Computed values

- Sc5InN6 [C2/m]: DFT (LDA) electron effective mass 0.32 electron masses
- NbP [I4$_1$md], -1.5% biaxial strain in the (110) plane: DFT (PBE) (remark: without LO-TO splitting) highest zone-center phonon 393 cm⁻¹; vs experiment: unstrained NbP (non-centrosymmetric body-centred tetragonal (NbAs type), I41md): highest zone-centre phonon 389.2 cm⁻¹ (single crystal, 300 K, polarized micro-Raman)
- cubic CaZrO$_3$ [Pm-3m], on the lattice of SrZrO3: PW91 electron effective mass 0.53 electron masses
- MoO3, sheet, +0.75% biaxial strain in its plane: PBE0@PBE electron affinity 5.97 eV
- NaLiB2O4 [I-4], -3.6% uniaxial strain along [110]: DFT (PBE) (remark: doubtful) hole mass (harmonic mean over directions) 4.088 m_e
- Re$_2$B [I4/mcm]: DFT (PBEsol) density of states within about 0.2 eV of the Fermi level 0.417 states/eV per atom
- GaAlN$_2$ [R3m], +0.75% uniaxial strain along [11-20]: SevenNet-0+D3(BJ) (machine-learned potential) energy relative to the unstrained cell 0.463 meV/atom, uniaxial stress, positive in tension 1.860 GPa
- Ru$_6$AgNi [P-6m2]: MACE-MPA-0 (machine-learned potential) shear modulus (Hill average) 110.9 GPa, Young's modulus (Hill average) 292.5 GPa, elastic constant C11 438.7 GPa, elastic constant C12 194.4 GPa, elastic constant C13 176.9 GPa, elastic constant C33 448.7 GPa
- Zn2SSe [P3m1]: Stillinger-Weber (force field) lowest optical phonon at the zone centre (negative if imaginary) 56.14 cm⁻¹
- Ti$_3$CuAl$_2$ [P2/m], +2% biaxial strain in the (001) plane: DFT (PBE) density of states within about 0.2 eV of the Fermi level 1.008 states/eV per atom, spin polarisation near the Fermi level -3.15 %, largest spin moment on one atom 0.306 μB, energy relative to the unstrained cell 8.150 meV/atom, mean in-plane stress, positive in tension 4.139 GPa
- B2 KI: DFT (PBE) volume 40.8 Å³ per atom; vs experiment: KI (Fm-3m): volume 43.78 Å³/atom (diffraction)
- Na$_2$LiS$_3$ [Amm2], -2% biaxial strain in the (001) plane: RPBE hole mass (harmonic mean over directions) 0.909 m_e